B20 RuSi
functional: DFT-PBE
lattice parameter along the a axis: 4.736 Å
ρ: 8.076 g/cc
mean NN distance: 2.392 Å
measured: a = 4.73 Å (FeSi type (B20)), density = 8.3 g/cm³ (cubic, T^4)

Ge3Si3N8 in R3, +1% biaxial strain in the (10-10) plane
functional: PET-OMat-S (machine-learned potential)
total energy per atom referenced to zero strain: 2.888 meV/atom
average in-plane stress (tensile positive): 4.283 GPa

Sn4GeSi3 in Pmm2, +1.2% biaxial strain in the (010) plane
functional: PET-OMat-S (machine-learned potential)
total energy per atom referenced to zero strain: 2.524 meV/atom
average in-plane stress (tensile positive): 1.212 GPa

ordered ZnS0.4Se0.6 in I-4m2, +1.5% biaxial strain parallel to (100)
functional: PBE+D3(BJ)
calculated energy gap: 1.38 eV
measured: ZnS0.4Se0.6 (alloy, F-43m): band gap = 2.83 eV (film, optical transmittance)

GdGaO3 in R3c
functional: DFT-PBE
average volume per atom: 11.8 Å3/atom

ordered Sn0.5Ge0.5S in Pmn21, +4.5% [001]/[010] shear strain
functional: HSE06@PBE
calculated lowest direct bandgap: 1.523 eV

MgZn3O4 in P3m1, -2.4% biaxial strain in the (0001) plane
functional: DFT-PBE
lattice parameter along the a axis: 3.213 Å
unit cell dimension c: 10.75 Å
ρ: 4.912 g/cc
mean NN distance: 1.981 Å
d_min(Mg–first shell): 1.962 Å
maximum first-shell Mg–neighbour separation r_max: 1.986 Å

CoCu in P-6m2
functional: LAK
remark: doubtful: it includes the strain energy of another functional's geometry
formation energy per atom: 0.09 eV per atom

corundum-type Tl2O3
functional: DFT (LDA)
average volume per atom: 14.2 Å3/atom
measured: Tl2O3 (Ia-3): volume = 14.61 Å³/atom (diffraction)

Re3O4 in R-3m, 9 GPa
functional: DFT-PBEsol
average volume per atom: 10.1 Å3/atom

GeSi2N4 in Pm, +3% biaxial strain in the (001) plane
functional: DFT-PBE
lattice parameter along the a axis: 8.019 Å
unit cell dimension b: 3.074 Å
unit cell dimension c: 7.748 Å
ρ: 3.748 g/cc
mean NN distance: 1.772 Å
d_min(Si–first shell): 1.740 Å

Si5C3Ge2 in I-4m2, +2.4% uniaxial deformation along [001]
functional: DFT-PBE
remark: doubtful
total energy per atom referenced to zero strain: 3.956 meV/atom

Co2PBr in P-6m2, -1.5% (0001) biaxial strain, out-of-plane dimension fixed
functional: DFT-PBEsol
remark: without LO-TO splitting
maximum zone-center phonon frequency (no LO-TO splitting): 441 cm⁻¹

SnO2, isolated sheet, in-plane uniaxial ε = +2%, ⊥ shortest lattice translation
functional: DFT-PBEsol
conduction-band effective mass: 0.35 m₀

FeAl2O4 in I41/amd
functional: PBE+U
lattice parameter along the a axis: 5.862 Å
unit cell dimension c: 8.162 Å

ZrCo2H4 in I41/a, same cell size and shape as ZrV2H4
functional: DFT-PBE
density of states N(E) averaged over approximately EF ± 0.4 eV: 0.582 states/eV per atom
spin polarization near EF: -50.06 %
max. atomic spin moment ms: 1.258 μ_B

Zn4ZrSb2As2 in P4/mmm, +3% (001) biaxial strain, out-of-plane dimension fixed
functional: DFT-PBE
density of states N(E) averaged over approximately EF ± 0.2 eV: 0.315 states/eV per atom
average in-plane stress (tensile positive): 3.257 GPa

In2TeN in R-3m
functional: DFT-PBE
formation energy per atom: 0.31 eV per atom

κ-Co3AlC, same cell size and shape as Co3ZnC
functional: DFT-PBEsol
remark: doubtful
density of states N(E) averaged over approximately EF ± 0.2 eV: 0.510 states/eV per atom

ordered Cu3Ta0.5Nb0.5Te4 in P-42m, +1.6% (110) biaxial strain, out-of-plane dimension fixed
functional: DFT-PBEsol
calculated lowest direct bandgap: 1.259 eV

Ga2TeSe in P63mc
functional: DFT (LDA)
remark: doubtful
conduction-band effective mass: 0.08 m₀

greenockite (CdS), +1.5% (0001) biaxial strain, out-of-plane dimension fixed
functional: PET-OMat-S (machine-learned potential)
total energy per atom referenced to zero strain: 4.305 meV/atom
average in-plane stress (tensile positive): 1.710 GPa

Sr3Nb2TiO9 in P-3m1, uniaxial [0001] strain of +1.5%, laterally clamped
functional: MACE-MPA-0 (machine-learned potential)
total energy per atom referenced to zero strain: 2.364 meV/atom
uniaxial stress (tension positive): 3.790 GPa

Ti2AlN4 in Fd-3m, 9 GPa
functional: DFT-PBEsol
average volume per atom: 10.1 Å3/atom